crystal, symmetry, theory, result, observed
Nb3Ni2Os7, P4/mmm, r2SCAN, magnetic moment 0.00 μB/atom, -
KIn(SO4)2, R-3, r2SCAN, enthalpy of formation -1.76 eV/atom, -
Br5CsHg2, Pmmn, r2SCAN+rVV10, density 5.65 g/cm3; energy above the convex hull of competing phases 23 meV per atom; cohesive energy 2.14 eV/atom, -
NTi, -, r2SCAN, average volume per atom 9.5 Å³ per atom, volume 9.51 Å³/atom (diffraction)